Calculated properties

Formula, Symmetry, System, Functional, Remark, Result, lab value
CsSrBiBr6, P312, "neutral Br vacancy, 27-atom cell", r2SCAN, -, total magnetization of the cell 1 Bohr magnetons; maximum site-projected spin moment 0.430 Bohr magnetons, -
Ni2ZnAl2, P4/mbm, "Li substituting for Zn, 25% Li", PBEsol+DMFT, -, largest long-lived d-shell local moment in the paramagnetic state 0.024 Bohr magnetons; largest instantaneous d-shell magnetic moment 0.908 Bohr magnetons, -
ErTiSi, P4/nmm, -, mBEEF, -, DOS near EF (about ±0.2 eV) 2.011 states/eV per atom; spin polarisation near the Fermi level -81.58 %; maximum site-projected spin moment 2.413 Bohr magnetons, "ordered moment 8.4 μB (for Er, 2 K, neutron powder diffraction)"
Sc10Sb3As5Se2, Pm, -, r2SCAN+SOC, doubtful: it includes the strain energy of another functional's geometry, excess enthalpy over a mechanical mixture of I4/m Sc5Sb4Se and I4/m Sc5As4Se 27.14 meV per atom, -
GdTlSe2, R-3m, -, LDA+U+SOC, -, theoretical bandgap energy 0.66 eV, -
PbGaBO4, Pnma, "neutral B vacancy, 28-atom cell, from the pure elements", SOGGA, doubtful: it includes the strain energy of another functional's geometry, energy of formation 10.51 eV, -
TiCoNi6, P4/mmm, "Mn replacing Ni (site 2 of 2), 1 in 24", r2SCAN, -, substitutional energy -0.20 eV, -
Nb3Se12I, P4/mnc, -, PBEsol, -, V/N 26.3 Å³/atom, volume 26.91 Å³/atom (diffraction)
Sr5Zn6, Cmmm, -, r2SCAN+SOC, -, DOS near EF (about ±0.4 eV) 0.800 states/eV per atom, -
YAuO, P4/nmm, "(100) surface, 3.8 Å film", HISS+SOC, -, theoretical bandgap energy 2.71 eV, -
SrAg2GaSn, Imm2, "(010) surface, 6.7 Å film", vdW-DF3-opt2, doubtful, DOS near EF (about ±0.2 eV) 0.446 states/eV per atom, -
Ag2Sn3Se8, C2/m, -, WC, -, theoretical occupied-unoccupied gap 0.000 eV, -
ordered Mg0.2Zn0.8Se, I-4, -, HSE06, -, theoretical max. energy gap near EF 2.579 eV; theoretical occupied-unoccupied gap 2.579 eV, -
SrZn2, P63/mmc, "(10-10) surface, 10.0 Å film", r2SCAN, -, DOS near EF (about ±0.2 eV) 0.576 states/eV per atom, -
Ir2CoPt, R3m, "neutral Co antisite on the Pt site, 36-atom cell, from the pure elements", HSE06, doubtful: it includes the strain energy of another functional's geometry, energy of formation -0.56 eV, -
MgRh2Bi4, R-3m, "Pb replacing Mg, 1 in 4", MS-B86bl, -, DOS near EF (about ±0.4 eV) 0.495 states/eV per atom, -